DFT results

Experiment gives ZnO (Fm-3m) a bulk modulus of 191 GPa (powder, 300 K, X-ray P-V-T Birch-Murnaghan fit). r2SCAN meta-GGA predicts that rock-salt ZnO (space group Fm3̄m) has a compression modulus of 193 GPa.

r2SCAN meta-GGA predicts that CaPd₂Al₃ (space group P6/mmm) has a net magnetization of 0.00 μB per atom.

the study of doping limits (r2SCAN, against HSE06's band edges) gives Cu₂InBS₄ (space group I4̄) an n-type doping limit below the conduction band minimum of 1.19 eV and a p-type doping limit above the VBM of -0.11 eV.

r2SCAN meta-GGA gives Bi₁₅InV₁₆O₆₄ (space group I4̄m2) a heat of formation of -2.12 eV per atom.

DFT (PBEsol) gives anti-CdI2-type Ti₂O a V/N of 11.9 Å3/atom.

r2SCAN+rVV10 gives the PbGeS₂(010) surface (space group P2₁/c) a surface formation energy of 0.26 J m⁻².

r2SCAN meta-GGA predicts that the Nb₅GaSn₂(210) surface (space group I4/mcm) has a work function of 3.89 eV.

r2SCAN meta-GGA gives the Ti₂MoIr(211) surface (space group Fm3̄m) a work function of 3.93 eV.

r2SCAN+rVV10 gives Ca₃Lu₄O₉ (space group R3) a calculated density of 7.02 g cm⁻³, an E_hull (compound itself excluded from the hull) of 101 meV/atom and an E_coh of 6.74 eV per atom.

r2SCAN meta-GGA predicts that Ba24Nb15O60(AsO4) (space group R3m) (no spin) has a heat of formation of -3.12 eV per atom.

r2SCAN+rVV10 gives the CaPtCu(013) surface (space group Imma) a work function of 3.42 eV.

r2SCAN meta-GGA predicts that CaFeSi (space group P4/nmm) has a heat of formation of -0.37 eV per atom.

r2SCAN meta-GGA gives BaPd₃Ag₂ (space group Cmmm) a V/N of 20.4 Å3/atom.

r2SCANh gives Ca7CdZn8O16 (space group Cm) a calculated Eg of 3.14 eV.

r2SCAN meta-GGA predicts that the Sc₂Co₃Ru(0001) surface (space group P6₃/mmc) has an adsorption energy of the undissociated H₂O molecule with the r²SCAN meta-GGA of -1.03 eV.

r2SCAN meta-GGA gives the (101) surface of La3NiPt (space group P21/m) (no spin) a surface formation energy of 0.79 J m⁻².